Computed values

Task: estimate the LDA result for cubic MnFeRhGe (space group F4̄3m) (-2.4% equibiaxial strain in (111), other strain components zero).
Answer: net magnetization 1.00 μ_B/atom

Q: What does r2SCAN give for TaMoCo4Al2 (space group P4/mmm) (-0.75% biaxial strain in the (001) plane)?
A: The net magnetization is 0.62 μ_B/atom.

Task: estimate the r2SCAN result for trigonal CsYMnCl₆ (space group P3̄1m).
Answer: net magnetization 0.56 μ_B/atom

Q: What does PBEsol give for trigonal SrRhPdO₆ (space group P312)?
A: The net magnetization is 0.30 μ_B/atom.

Q: What does optB86b-vdW+U give for monoclinic C₁₀H₂₄N₂NiO₆ (space group C2)?
A: The net magnetization is 0.05 μ_B/atom.

Q: What does PBEsol give for VBiO3 (space group Pm-3m) (on the lattice of AlBiO3)?
A: The net magnetization is 0.02 μ_B/atom.

Task: estimate the HSE12s result for monoclinic TaMnSe₅ (space group P2₁/m) (under uniaxial strain of +0.75% in the [010] direction) (remark: not the ground state).
Answer: net magnetization 0.55 μ_B/atom

Q: What does LDA give for tetragonal Fe₂Co₅Ni (space group I4/mmm) (ε = -3% along [001], all other strain components zero)?
A: The net magnetization is 1.44 μ_B/atom.

Task: estimate the optB88-vdW+U result for EuCu2Al (space group R-3m).
Answer: net magnetization 1.80 μ_B/atom

Q: What does HSE06 give for monoclinic Cr₂TiTe₂Se₂ (space group Cm) (under uniaxial strain of -1.5% in the [100] direction)?
A: The net magnetization is 1.14 μ_B/atom.

Task: estimate the r2SCAN result for KFeO3 (space group Pm-3m) (spins up-up-down).
Answer: net magnetization 0.39 μ_B/atom

Q: What does PBEsol give for Ba2CdReO6 (space group Fm-3m)?
A: The net magnetization is 0.10 μ_B/atom.
Measurements on Ba2CdReO6 (I4/m) find a saturation moment per atom of 0.021 μB (polycrystal, 2 K, magnetometry at 7 T).

Q: What does OFR2 give for monoclinic FeCo₃B₄ (space group Pm) (ε = -2.25% along [010], all other strain components zero)?
A: The net magnetization is 0.12 μ_B/atom.

Q: What does HISS give for cubic plutonium monosilicide (PuSi) (space group Pm3̄m)?
A: The net magnetization is 2.35 μ_B/atom.
In the lab, PuSi (Pnma) shows a saturation moment per atom of 0.165 μB (saturation magnetisation).

Task: estimate the TM result for D019 Fe₃Ga (parallel spin alignment).
Answer: net magnetization 1.66 μ_B/atom

Q: What does HSE12 give for orthorhombic Fe₁₄AlGe (space group Cmmm)?
A: The net magnetization is 2.39 μ_B/atom.

Q: What does rev-vdW-DF2 give for monoclinic WMnSe₄ (space group C2/m)?
A: The net magnetization is 0.33 μ_B/atom.

Q: What does SOGGA give for rhombohedral ScNiCr₂O₆ (space group R3)?
A: The net magnetization is 0.30 μ_B/atom.

Q: What does PBEsol give for trigonal Eu₂SiN₂O₂ (space group P3̄m1) (under an applied pressure of 2 GPa)?
A: The net magnetization is 1.71 μ_B/atom.

Task: estimate the r2SCAN result for tetragonal CrRu₂Ni₉ (space group P4/mmm).
Answer: net magnetization 1.15 μ_B/atom

Task: estimate the PBEsol result for hexagonal URhIn (space group P6̄2m) (biaxially strained by +1.5% in the (0001) plane).
Answer: net magnetization 0.60 μ_B/atom

Q: What does HSE06 give for tetragonal Sr₂CaRuO₆ (space group I4/m) (-2.4% equibiaxial strain in (001), other strain components zero)?
A: The net magnetization is 0.20 μ_B/atom.

Q: What does vdW-DF give for tetragonal FeIr₂Al₄ (space group I4/mmm) (keeping the FeCo₂Al₄ lattice)?
A: The net magnetization is 0.00 μ_B/atom.

Q: What does PBEsol give for hexagonal ZrCo₇ (space group P6̄m2) (keeping the TiCo₇ lattice)?
A: The net magnetization is 0.99 μ_B/atom.

Task: estimate the PBEsol result for trigonal RbFeGaF₆ (space group P312).
Answer: net magnetization 0.44 μ_B/atom

Task: estimate the WC result for L12 VPd₃ (under uniaxial strain of +4.5% in the [001] direction).
Answer: net magnetization 0.32 μ_B/atom

Q: What does PBEsol+SOC give for triclinic C₁₄H₁₂CoN₂O₁₀ (space group P1̄)?
A: The net magnetization is 0.03 μ_B/atom.

Q: What does PBEsol give for orthorhombic CoPt₂Cu₂Al (space group Fmm2)?
A: The net magnetization is 0.20 μ_B/atom.

Q: What does WC give for cubic FeCo₂Ga (space group Fm3̄m) (under an applied pressure of 4.5 GPa)?
A: The net magnetization is 1.24 μ_B/atom.
Experiment gives FeCo2Ga (Fm-3m) at ambient pressure a saturation moment per atom of 1.29 μB.

Task: estimate the r2SCAN result for alpha-iron(III) oxide (space group R3̄c) (under an applied pressure of 2.5 GPa) (remark: doubtful: the run may have ended in a false, metastable or unconverged electronic or spin state).
Answer: net magnetization 0.40 μ_B/atom
When Fe2O3 (α (hematite), R-3c) at ambient pressure is measured, the saturation moment per atom is 0.002 μB (in a saturating field, along perpendicular to [111], weak ferromagnetic moment of canted antiferromagnet).

Task: estimate the AM05 result for orthorhombic YCo₂In (space group Pmma).
Answer: net magnetization 0.63 μ_B/atom

Task: estimate the TASK result for antifluorite potassium hexachlororhenate(IV) (space group Fm3̄m) (ε = +3% along [001], all other strain components zero) (remark: not the ground state).
Answer: net magnetization 0.33 μ_B/atom